ZnCdCl3Br in P3m1 | PBE+D3(BJ) | atomic volume: 24.1 Å³ per atom
TaSn₂S₅Se in Cm | r2SCAN+rVV10 | atomic volume: 23.4 Å³ per atom
HfSn2S4Se2 in Cm | PBE+D3(BJ) | atomic volume: 23.5 Å³ per atom
HfZrSi2SeS in P4mm | PET-OMAD-S (machine-learned potential) | atomic volume: 17.1 Å³ per atom
Pb2SeTe in R-3m | DFT (PBEsol) | atomic volume: 30.8 Å³ per atom
Pt₃Au in C2/c | PET-OMAD-S (machine-learned potential) | atomic volume: 15.5 Å³ per atom
NbV₃O₁₀ in Pm | DFT (PBEsol) (remark: doubtful: it relaxed to a cell whose proportions differ from the given one's by over 8%) | atomic volume: 14.6 Å³ per atom
Hg2Zn3S4Se in R3m | PET-OMAD-S (machine-learned potential) | atomic volume: 22.1 Å³ per atom
Ga₄PN₃ in P-43m | optB88-vdW | atomic volume: 14.1 Å³ per atom
Zr₄S₅O₃ in Pm | r2SCAN meta-GGA | atomic volume: 18.8 Å³ per atom
Al₂PAs in R3m | PET-OMat-S (machine-learned potential) | atomic volume: 22.2 Å³ per atom
Hf₂ZrW₃N₆ in P-6 | DFT (PBEsol) | atomic volume: 11.5 Å³ per atom
InGaTe₂ in R-3m | DFT (PBEsol) | atomic volume: 26.8 Å³ per atom
LaScTa₂O₈ in I-4 | r2SCAN meta-GGA | atomic volume: 12.5 Å³ per atom
L1₂-ordered AgPt₃ | PET-MAD-S 1.6 (machine-learned potential) | atomic volume: 15.7 Å³ per atom [experiment: volume 14.83 Å³/atom (diffraction)]
Si₅C in Imm2 | Tersoff (force field) (remark: doubtful: it relaxed to a cell whose proportions differ from the given one's by over 8%) | atomic volume: 15.9 Å³ per atom
trirutile MgSb₂O₆ | r2SCAN meta-GGA | atomic volume: 11.2 Å³ per atom [experiment: volume 10.97 Å³/atom (diffraction)]
InAlO₃ in C2/m | PBE+D3(BJ) | atomic volume: 12.1 Å³ per atom
Co₄HfZrSi₄ in Cmmm | SevenNet-0 (machine-learned potential) | atomic volume: 13.5 Å³ per atom
SnSi₂Ge₃ in P3m1 | MACE-MPA-0 (machine-learned potential) | atomic volume: 24.0 Å³ per atom
L10 AgPd | DFT-LDA | atomic volume: 15.1 Å³ per atom
CrPSe₄ in C2/m | rev-vdW-DF2 | atomic volume: 23.2 Å³ per atom
Ga₂LuAlO₆ in R3 | DFT (PBEsol) | atomic volume: 10.3 Å³ per atom
Ag₂Ni₃Sn₂ in Cm | DFT (PBEsol) | atomic volume: 16.2 Å³ per atom